Computed values

Sc4AlN5 in I4/mmm, at 7.5 GPa by GGA-PBE (remark: without LO-TO splitting) => highest optical phonon frequency at Γ 767 cm^-1
Na2As2SnS6 in No. 147 by GGA-PBEsol (remark: without LO-TO splitting) => highest optical phonon frequency at Γ 375 cm^-1
BaSrTi2O6 in R3m by GGA-PBEsol (remark: without LO-TO splitting) => highest optical phonon frequency at Γ 793 cm^-1
SnGeSSe in P3m1 by GGA-PBEsol (remark: without LO-TO splitting) => highest optical phonon frequency at Γ 259 cm^-1
B1 TiC, +2% [001] uniaxial strain by GGA-PBE (remark: without LO-TO splitting) => highest optical phonon frequency at Γ 521 cm^-1
Mg3GaAs in Pm-3m by PET-MAD-S 1.6 (machine-learned potential) (remark: without LO-TO splitting) => highest optical phonon frequency at Γ 417 cm^-1
Bi3N5 in No. 44 by PET-OMat-S (machine-learned potential) (remark: without LO-TO splitting) => highest optical phonon frequency at Γ 557 cm^-1
CuAu-ordered InGaP2 in P-4m2, +3% biaxial strain in the (001) plane by GGA-PBE (remark: without LO-TO splitting) => highest optical phonon frequency at Γ 308 cm^-1 [lab value: unstrained InGaP2 (alloy, F-43m): highest zone-centre phonon 372 cm⁻¹ (infrared transmission)]
HfVTiN3 in No. 156 by MACE-MPA-0 (machine-learned potential) (remark: without LO-TO splitting) => highest optical phonon frequency at Γ 495 cm^-1
Nb3TiS8 in No. 12 by SevenNet-l3i5 (machine-learned potential) (remark: without LO-TO splitting) => highest optical phonon frequency at Γ 413 cm^-1
GaAlAsSb in No. 25 by GGA-PBEsol (remark: without LO-TO splitting) => highest optical phonon frequency at Γ 343 cm^-1
PtAl in No. 221, in the NiAl lattice by optB88-vdW (remark: without LO-TO splitting) => highest optical phonon frequency at Γ 332 cm^-1
hexagonal La2O2S, +1.2% (11-20) biaxial strain by optB88-vdW (remark: doubtful: the differences between the cells may be largely numerical noise or rounding; without LO-TO splitting) => highest optical phonon frequency at Γ 404 cm^-1
LuTaO4 in P-4m2 by GGA-PBEsol (remark: without LO-TO splitting) => highest optical phonon frequency at Γ 672 cm^-1
Cu3Au-type Pt3Zn by GGA-PBEsol (remark: without LO-TO splitting) => highest optical phonon frequency at Γ 198 cm^-1
γ-TiH in No. 131, +1.5% (001) biaxial strain by GGA-PBE (remark: without LO-TO splitting) => highest optical phonon frequency at Γ 1398 cm^-1
B2 NiAl in Pm-3m by r²SCAN (remark: without LO-TO splitting) => highest optical phonon frequency at Γ 309 cm^-1
TaN in No. 194, -3% (0001) biaxial strain by GGA-PBEsol (remark: without LO-TO splitting) => highest optical phonon frequency at Γ 621 cm^-1
hexagonal GaS by LDA (remark: without LO-TO splitting) => highest optical phonon frequency at Γ 372 cm^-1 [lab value: highest zone-centre phonon 359 cm⁻¹ (layered hexagonal, Raman spectroscopy)]
Cd2SSe in No. 156, -1.5% (11-20) biaxial strain by GGA-PBEsol (remark: without LO-TO splitting) => highest optical phonon frequency at Γ 268 cm^-1
BiSbTe3 in No. 5 by PET-OMAD-S (machine-learned potential) (remark: without LO-TO splitting) => highest optical phonon frequency at Γ 138 cm^-1 [lab value: BiSbTe3 (alloy, R-3m): highest zone-centre phonon 155.5 cm⁻¹ (Raman)]
B20 NiSi in P213 by GGA-PBEsol (remark: without LO-TO splitting) => highest optical phonon frequency at Γ 386 cm^-1 [lab value: NiSi (Pnma): highest zone-centre phonon 398 cm⁻¹ (film, Raman scattering at room temperature)]
A-La2O3 by GGA-PBEsol (remark: without LO-TO splitting) => highest optical phonon frequency at Γ 439 cm^-1 [lab value: highest zone-centre phonon 408 cm⁻¹ (single crystal, Raman spectroscopy)]
BaMgTe4 in No. 14 by PET-OMAD-S (machine-learned potential) (remark: without LO-TO splitting) => highest optical phonon frequency at Γ 240 cm^-1
CdPdO2 in No. 123 by GGA-PBEsol (remark: without LO-TO splitting) => highest optical phonon frequency at Γ 605 cm^-1
CSi3O8 in P3m1 by MACE-MPA-0 (machine-learned potential) (remark: without LO-TO splitting) => highest optical phonon frequency at Γ 1331 cm^-1
D019 Ti3Ga in No. 194, under uniaxial strain of +1.5% in the [11-20] direction, other dimensions fixed by GGA-PBEsol (remark: without LO-TO splitting) => highest optical phonon frequency at Γ 278 cm^-1
AgCuS in No. 63 by LDA (remark: doubtful: it relaxed to a cell whose proportions differ from the given one's by over 8%; without LO-TO splitting) => highest optical phonon frequency at Γ 331 cm^-1
Sc2InN3 in No. 71 by GGA-PBE (remark: without LO-TO splitting) => highest optical phonon frequency at Γ 532 cm^-1
KMgAs in No. 129, -1.5% (100) biaxial strain by GGA-PBE (remark: without LO-TO splitting) => highest optical phonon frequency at Γ 293 cm^-1
Tl2ClBr in No. 123 by LDA (remark: without LO-TO splitting) => highest optical phonon frequency at Γ 92 cm^-1
PbSnTe2 in No. 123, -0.75% [100] uniaxial strain by GGA-PBEsol (remark: without LO-TO splitting) => highest optical phonon frequency at Γ 87 cm^-1 [lab value: unstrained Pb0.5Sn0.5Te (alloy, cubic rocksalt, Fm-3m): highest zone-centre phonon 29.04 cm⁻¹ (5 K, inelastic neutron scattering)]